Simulation summary

Formula; Symmetry; Case; Method; Remark; Volume per atom [Å³ per atom]; experimental value
SrGeN2O8; C2/m; -; DFT-r2SCAN; -; 10.7; -
Mg2Ge2P3As; C2; -; DFT-HSE06; -; 22.7; -
InNiSe2; P-6m2; -; DFT-r2SCAN; -; 21.8; -
KGaSnS4; I-4; -0.75% biaxial strain in the (001) plane; DFT-PBEsol; -; 27.7; -
Ti4MoPd; P4/mmm; -; MACE-MPA-0 (machine-learned potential); -; 16.1; -
super-Cmcm InSb; -; -; HSE12s; -; 28.1; InSb (F-43m): volume = 33.85 Å³/atom (diffraction)
NaZnP; P6_3/mmc; -; SCAN; -; 19.7; -
HfMoS3Te; P3m1; at 4 GPa; r2SCAN+D3(BJ); -; 19.7; -
Rb4ClBr3; Pm-3m; -; DFT-HSE06; -; 41.1; -
Lu2O2Te; P-3m1; -; DFT-PBEsol; -; 17.4; -
PbZn3S4; P-43m; -; MACE-MPA-0+D3(BJ) (machine-learned potential); -; 22.6; -
TiZr3SSe7; P3m1; -0.5% biaxial strain in the (0001) plane; r2SCAN+D3(BJ); -; 24.1; -
D022 Pd3In; -; -; DFT-HSE06; -; 16.0; -
CdAs2; I4_122; -; DFT-r2SCAN; -; 25.4; -
NaAlS2; I-42d; -; DFT-PBEsol; -; 22.3; -
Rb2NaRhI4Br2; C2/m; -; PET-OMat-S (machine-learned potential); -; 41.7; -
Mg4Cu3In; P4/mmm; -; PET-OMAD-S (machine-learned potential); doubtful: it relaxed to a cell whose proportions differ from the given one's by over 8%; 16.7; -
Rb2Mg2H4ClF; I4/mmm; -; DFT-r2SCAN; -; 16.1; -
AgAlSiSe4; I-4; -1% uniaxial strain along [001]; MS-B86bl; -; 25.4; -
IrN2; P21/c; -1.2% biaxial strain in the (010) plane; DFT-PBEsol; -; 8.9; -
MgCd3Hg2S6; P3m1; +1.6% uniaxial strain along [11-20]; DFT-r2SCAN; -; 25.3; -
MgPd2In3; P6/mmm; -; PET-OMat-S (machine-learned potential); -; 21.8; -
ScOF; Pnma; -; DFT (LDA); -; 10.5; ScOF (P21/c): volume = 11.46 Å³/atom (diffraction)
MgHfIrTl; F-43m; -; DFT (LDA); -; 17.3; -
Na2LiAgBe4Sb4; C2/m; -; PET-OMat-S (machine-learned potential); -; 20.7; -
HfPt2; Fmmm; -; MACE-MPA-0 (machine-learned potential); -; 17.6; -
Cs2Na2SeTe; P4mm; -; DFT (LDA); -; 33.9; -
stannite Ag2ZnSnS4; -; -; SevenNet-0+D3(BJ) (machine-learned potential); -; 22.6; -
Pb3Ge2S3Se2; R3m; -; DFT-PBEsol; -; 24.0; -
Ba3FeBi2O9; P-3m1; at 3 GPa; DFT-r2SCAN; -; 14.6; -
SiC; P-6m2; -; GFN1-xTB (tight binding); -; 16.0; SiC (R3m): volume = 10.35 Å³/atom (diffraction)
Ta3Mn3Ir3Al2Tl; Imm2; -0.75% biaxial strain in the (001) plane; DFT-HSE06; -; 14.5; -